Computed values

PET-OMat-S (machine-learned potential) run on Mg2YNi2 (I4/mmm) (remark: without LO-TO splitting) finished: top optical phonon = 344 cm⁻¹
vdW-DF-cx run on Hg3Te2Cl2 (I213) finished: volume = 27.3 Å³ per atom [experiment: volume 29.01 Å³/atom (diffraction)]
DFT-r2SCAN run on Ir (iridium) (Cmcm) finished: lattice constant a = 2.731 Å, lattice constant b = 4.723 Å, lattice constant c = 4.423 Å, density = 22.38 g/cm³, mean distance to the nearest neighbour = 2.714 Å, mean distance from Ir to its 12 nearest neighbours = 2.722 Å [experiment: Ir (native iridium, Fm-3m): density 22.65 g/cm³]
DFT-r2SCAN run on V2Fe (C2/c), in the Mn2Fe lattice finished: lowest optical phonon at the zone centre (negative if imaginary) = 98.88 cm⁻¹
DFT-PBEsol run on ScGaCO (R-3m), in the ScAlCO lattice (remark: without LO-TO splitting) finished: top optical phonon = 676 cm⁻¹
HISS run on Zn2Sn2AsSb3 (C2) finished: mean electron mass = 0.05 electron masses
DFT (LDA) run on Al5N2P2As (R3m), -3% [1-100] uniaxial strain finished: density of states within about 0.2 eV of the Fermi level = 0.066 states/eV per atom
HSE12s run on Y2Co2SiGe (Imma) finished: transverse speed of sound in a polycrystal = 3.376 km/s, elastic Debye temperature = 425.7 K
r2SCAN+D3(BJ) run on Nb2O2IBr3 (P1), +3% [010] uniaxial strain finished: lattice constant a = 3.876 Å, lattice constant b = 7.389 Å, lattice constant c = 7.295 Å, density = 4.985 g/cm³, mean distance to the nearest neighbour = 2.261 Å, shortest distance from O to its first shell of neighbours = 1.824 Å
PET-OMAD-S (machine-learned potential) run on Ta2Ti (I4/mmm) finished: elastic constant C44 = 21.37 GPa, Poisson's ratio (Hill average) = 0.425, longitudinal speed of sound in a polycrystal = 3.662 km/s, transverse speed of sound in a polycrystal = 1.321 km/s, elastic Debye temperature = 173.1 K
DFT-HSE06 run on ZrIr2Zn (Fm-3m), on the lattice of ZrCu2Zn finished: density of states within about 0.2 eV of the Fermi level = 0.050 states/eV per atom
DFT-r2SCAN run on NbRu2Al (Fm-3m), +1.5% isotropic strain within the (001) plane (remark: without LO-TO splitting) finished: top optical phonon = 308 cm⁻¹
DFT (LDA) run on TiAu2Ga (Fm-3m) finished: mean Fermi velocity = 4.212 10⁵ m/s, elastic constant C11 = 167.2 GPa, elastic constant C12 = 169.2 GPa, elastic constant C44 = 63.74 GPa
r2SCAN+rVV10 run on Sn4Si3Ge3 (Cm) finished: computed band gap = 0.21 eV
DFT-r2SCAN run on BaAgGa3 (I4mm), +1.6% biaxial strain in the (001) plane (remark: without LO-TO splitting) finished: top optical phonon = 162 cm⁻¹
DFT-PBEsol run on BaZnSn (C2/m) (remark: doubtful) finished: resistivity at 300 K = 38.6 μΩ cm
DFT-HSE06 run on MgTa2O6 (P42/mnm), +1.6% uniaxial strain along [110] finished: computed band gap = 4.42 eV [experiment: MgTa2O6 (P42/mnm): optical gap 4.28 eV (at an unstated temperature, from the absorption edge in transmission, on a single crystal)]
DFT-PBEsol run on Mo5Ge2Si3 (P4/mmm) finished: energy of formation = -0.09 eV per atom
rVV10 run on Hf2VSe4Te2 (P3m1) finished: elastic constant C13 = 13.30 GPa, elastic constant C33 = 42.81 GPa, elastic constant C44 = 11.61 GPa, largest spin moment on one atom = 1.387 μB, Poisson's ratio (Hill average) = 0.262
PET-OMat-S (machine-learned potential) run on In2Ga2As3P (R3m) finished: highest zone-centre vibration of the computed cell = 348.7 cm⁻¹, energy of mixing from InGaP2 and InGaAs2 in the R-3m structure = 3.490 meV/atom
DFT-PBEsol run on RuGa2 (P4/mmm) finished: energy of formation = -0.31 eV per atom [experiment: RuGa2 (Fddd): formation enthalpy -123 kJ/mol (give or take 0.017, by direct synthesis calorimetry)]
DFT-PBEsol run on Sc6Al2CN (Fm-3m), -1.2% [111] uniaxial strain finished: resistivity at 300 K = 21.7 μΩ cm
DFT (LDA) run on VP4 (vanadium tetraphosphide) (C2/c), -2.4% isotropic strain within the (100) plane finished: density of states within about 0.2 eV of the Fermi level = 0.447 states/eV per atom, energy relative to the unstrained cell = 14.36 meV/atom, mean in-plane stress, positive in tension = -6.598 GPa
DFT-HSE06 run on epsilon-Ti2N (P42/mnm), -1.5% uniaxial strain along [110] finished: density of states within about 0.2 eV of the Fermi level = 0.346 states/eV per atom, energy relative to the unstrained cell = 3.452 meV/atom, uniaxial stress, positive in tension = -6.304 GPa
DFT-PBEsol run on Ag2CdSiSe4 (I-42m), -1% uniaxial strain along [001] finished: lowest optical phonon at the zone centre (negative if imaginary) = 25.13 cm⁻¹
GFN1-xTB (tight binding) run on InB4P5 (Imm2) (remark: doubtful: it relaxed to a cell whose proportions differ from the given one's by over 8%) finished: volume = 14.0 Å³ per atom
DFT-PBEsol run on YScZnNi (F-43m) finished: bulk modulus = 88 GPa
DFT-HSE06 run on PbRuTeO6 (P312), +2% isotropic strain within the (0001) plane finished: lowest optical phonon at the zone centre (negative if imaginary) = 63.15 cm⁻¹
DFT-r2SCAN run on YGeS (P4/nmm) finished: resistivity from phonons at 300 K (in the basal plane) = 18.96 μΩ cm, resistivity from phonons at 300 K (along c) = 356.0 μΩ cm, electron-phonon coupling constant λ = 0.643, electrons' mean free path at 300 K = 6.139 nm
DFT-PBEsol run on Ta4Re (R-3m) finished: density of states within about 0.2 eV of the Fermi level = 0.868 states/eV per atom, shear modulus (Hill average) = 78.61 GPa, Young's modulus (Hill average) = 212.7 GPa, elastic constant C11 = 339.3 GPa, elastic constant C12 = 201.3 GPa, elastic constant C13 = 184.4 GPa
DFT-r2SCAN run on WMoPtAl (F-43m), in the WMoNiAl lattice finished: lowest optical phonon at the zone centre (negative if imaginary) = 159.0 cm⁻¹
DFT-PBEsol run on CsRbNaAlH6 (F-43m), -1% isotropic strain within the (001) plane finished: lowest optical phonon at the zone centre (negative if imaginary) = 85.84 cm⁻¹, mean electronic relative permittivity = 3.731, long-wavelength refractive index (mean over directions) = 1.932, birefringence (extraordinary less ordinary index) = 0.006